DFT results

- SnPdRhHf (F-43m), keeping the HfRhNiSn lattice: r²SCAN calculated electronic band gap 0.00 eV
- Te (P3121), -0.5% uniaxial strain along [0001]: PBEsol+D3(BJ) (remark: doubtful: it relaxed to a cell whose proportions differ from the given one's by over 8%) frequency of the lowest Γ-point optical mode (negative values denote imaginary frequencies) 76.11 cm^-1
- AlIr₃Ti₂ (P4/mmm): HISS volume 14.1 Å^3/atom
- Ga₃InN₄ (R3m), [1-100], [11-20] shear strain component = +2.25%: HSE (remark: without LO-TO splitting) highest Γ-point phonon frequency 739 cm^-1
- Sc2AlGaW2O12 (P-3): r²SCAN volume 10.6 Å^3/atom
- Au₂VZr₅ (P-4m2): r²SCAN (remark: not the ground state) electronic DOS in a window of about ±0.2 eV centered on the Fermi energy 0.720 states/eV per atom, spin polarisation of the electronic states near the Fermi level -9.00 %, highest spin moment of any atom 2.352 μ_B
- Zn₃MnSe₄ (P-43m): HSE calculated electronic band gap 2.09 eV
- beta-tin (I4₁/amd), ε_[110] = +1.5%, uniaxial: r²SCAN volume 27.7 Å^3/atom [experiment: unstrained Sn (I41/amd): volume = 27.06 Å³/atom (298 K, diffraction)]
- RuNbK₂O₆ (P4/mmm): revTPSS magnetic moment 0.11 μ_B/atom
- InLa₂SbTe₆ (Cm): HSE06+D3(BJ) calculated electronic band gap 0.82 eV
- GaZnSc₂ (Fm-3m): LAK volume 19.2 Å^3/atom
- tantalum nitride (TaN) (P6₃/mmc): GGA-PBEsol electronic DOS in a window of about ±0.4 eV centered on the Fermi energy 0.180 states/eV per atom, ω_max(Γ) of the simulation cell 673.8 cm^-1
- In₂ScSbTe₆ (Pm): HSE calculated lowest direct bandgap 1.439 eV
- SnIrCa (P4/nmm), under an applied pressure of 6 GPa: SCAN+rVV10 volume 21.1 Å^3/atom
- In₂GaNaBr₆ (R-3): HSE (remark: without LO-TO splitting) highest Γ-point phonon frequency 178 cm^-1
- ZnSr₂O₂Cl₂ (C2/m): HSE calculated electronic band gap 5.41 eV [experiment: ZnSr2O2Cl2 (I4/mmm): band gap = 3.66 eV (powder, 295 K, diffuse reflectance)]